Computed values

According to MACE-MPA-0 (machine-learned potential), ScAlO₃ (R32, No. 155) (remark: without LO-TO splitting) has a highest zone-center phonon frequency of 654 cm-1.

At the SCAN level, Na₄AsBr (I4/mmm, No. 139) (biaxial ε∥ = -1%, (001) plane) (remark: without LO-TO splitting) shows a highest zone-center phonon frequency of 219 cm-1.

According to MACE-MPA-0 (machine-learned potential), Li₄Fe₄As₃Bi (P4mm, No. 99) (remark: without LO-TO splitting) has a highest zone-center phonon frequency of 382 cm-1.

At the PET-OMAD-S (machine-learned potential) level, ordered Ba₀.₅Ca₀.₅Al₄ (C2/m, No. 12) (remark: doubtful; without LO-TO splitting) shows a highest zone-center phonon frequency of 360 cm-1.

According to DFT (PBEsol), ZrSn₃C₄ (P4̄3m, No. 215) (+1% axial strain in the [001] direction) (remark: without LO-TO splitting) has a highest zone-center phonon frequency of 690 cm-1.

At the PET-OMat-S (machine-learned potential) level, TaCrN₂ (P6̄m2, No. 187) (remark: not the ground state; without LO-TO splitting) shows a highest zone-center phonon frequency of 664 cm-1.

According to DFT-LDA, ZnAl₂ (P3̄m1, No. 164) (remark: without LO-TO splitting) has a highest zone-center phonon frequency of 276 cm-1.

At the DFT (PBEsol) level, Na₂SnPbI₆ (P4/mmm, No. 123) (at 3 GPa) (remark: without LO-TO splitting) shows a highest zone-center phonon frequency of 155 cm-1.

At the DFT (PBE) level, MgO (P6₃mc, No. 186) (remark: without LO-TO splitting) shows a highest zone-center phonon frequency of 662 cm-1. In experiments on MgO (rocksalt, Fm-3m), the highest zone-centre phonon is 396 cm⁻¹ (single crystal, 300 K, infrared spectroscopic ellipsometry).

According to PBEsol+D3, delafossite CuInO₂ (remark: without LO-TO splitting) has a highest zone-center phonon frequency of 659 cm-1. As measured, it has a highest zone-centre phonon of 678 cm⁻¹ (3-layer polytype, powder, Raman).

According to rigid-ion Morse (force field), ordered Mg₀.₂Zn₀.₈O (R3̄m, No. 166) (remark: without LO-TO splitting) has a highest zone-center phonon frequency of 720 cm-1.

According to GFN1-xTB (tight binding), BAs (P6₃/mmc, No. 194) (biaxial ε∥ = -3%, (0001) plane) (remark: without LO-TO splitting) has a highest zone-center phonon frequency of 1014 cm-1. Measurements on unstrained BAs (zinc blende, F-43m) find a highest zone-centre phonon of 698 cm⁻¹ (single crystal, 294 K, Raman spectroscopy).

According to PET-OMat-S (machine-learned potential), PbMg₃S₂Se₂ (Cmmm, No. 65) (remark: without LO-TO splitting) has a highest zone-center phonon frequency of 278 cm-1.

According to MACE-MPA-0 (machine-learned potential), Gd₂YO₂ (I4/mmm, No. 139) (remark: without LO-TO splitting) has a highest zone-center phonon frequency of 473 cm-1.

According to DFT (PBEsol), BaAl₄ (I4/mmm, No. 139) (remark: without LO-TO splitting) has a highest zone-center phonon frequency of 343 cm-1.

According to DFT (PBE), Co₂NiSi₆ (I4/mmm, No. 139) (-2% axial strain in the [100] direction) (remark: without LO-TO splitting) has a highest zone-center phonon frequency of 392 cm-1.

At the vdW-DF-cx level, ordered Zr₀.₅Ti₀.₅Ge (P4/mmm, No. 123) (remark: without LO-TO splitting) shows a highest zone-center phonon frequency of 280 cm-1.

According to PBEsol+D3(BJ), a two-dimensional structure of GaS (+4.8% equibiaxial in-plane strain) (remark: without LO-TO splitting) has a highest zone-center phonon frequency of 337 cm-1.

At the r2SCAN meta-GGA level, rock salt PbTe (remark: without LO-TO splitting) shows a highest zone-center phonon frequency of 30 cm-1. Experimentally, PbTe (Fm-3m) has a highest zone-centre phonon of 18 cm⁻¹ (rock salt, 5 K, optical spectroscopy).

According to DFT (PBEsol), Li₂AgCd (F4̄3m, No. 216) (remark: without LO-TO splitting) has a highest zone-center phonon frequency of 357 cm-1.

According to DFT (PBEsol), cubic perovskite SnHfO₃ (remark: without LO-TO splitting) has a highest zone-center phonon frequency of 595 cm-1.

According to SevenNet-0 (machine-learned potential), ordered NiGe₀.₅Si₀.₅ (P2₁/m, No. 11) (remark: without LO-TO splitting) has a highest zone-center phonon frequency of 352 cm-1.

At the SevenNet-0 (machine-learned potential) level, W₈CoCuSi₂ (P422, No. 89) (remark: without LO-TO splitting) shows a highest zone-center phonon frequency of 466 cm-1.

At the DFT (PBEsol) level, cubic SrTiO3 (Pm-3m) (+2% biaxial strain in the (001) plane) (remark: without LO-TO splitting) shows a highest zone-center phonon frequency of 535 cm-1. Experimentally, unstrained SrTiO3 (cubic perovskite, Pm-3m) has a highest zone-centre phonon of 544 cm⁻¹ (single crystal, 300 K, infrared ellipsometry).

According to DFT (PBE), LiMg₆GaO₈ (P4/mmm, No. 123) (remark: without LO-TO splitting) has a highest zone-center phonon frequency of 640 cm-1.

According to r2SCAN meta-GGA, PbSe (Fm3̄m, No. 225) (at the lattice parameters of PbS) (remark: without LO-TO splitting) has a highest zone-center phonon frequency of 80 cm-1. Measurements on unstrained PbSe (Fm-3m) find a zone-centre TO phonon of 44 cm⁻¹ (300 K).

According to MACE-MPA-0+D3(BJ) (machine-learned potential), β-TeO₃ (applied [0001]–[112̄0] shear of +3.38%) (remark: without LO-TO splitting) has a highest zone-center phonon frequency of 772 cm-1.

According to SevenNet-0 (machine-learned potential), fluorite CdF₂ (remark: without LO-TO splitting) has a highest zone-center phonon frequency of 274 cm-1. Experimentally, it has a highest zone-centre phonon of 315 cm⁻¹ (300 K, Raman scattering).

According to DFT (PBEsol), InGa2P2Sb (I-4m2) (on the lattice of InGa2As2Sb) (remark: without LO-TO splitting) has a highest zone-center phonon frequency of 302 cm-1.

According to DFT (PBEsol), ordered Al₀.₅Ga₀.₅N (P4/mmm, No. 123) (remark: without LO-TO splitting) has a highest zone-center phonon frequency of 642 cm-1.

At the rigid-ion Morse (force field) level, ZrSiO₄ (Cmmm, No. 65) (remark: doubtful: it relaxed to a cell whose proportions differ from the given one's by over 8%; without LO-TO splitting) shows a highest zone-center phonon frequency of 978 cm-1. Measurements on ZrSiO4 (zircon, tetragonal, I41/amd) find a highest zone-centre phonon of 1008 cm⁻¹ (Raman spectroscopy).

According to DFT (PBEsol), KTlBr2 (P-3m1) (remark: without LO-TO splitting) has a highest zone-center phonon frequency of 125 cm-1.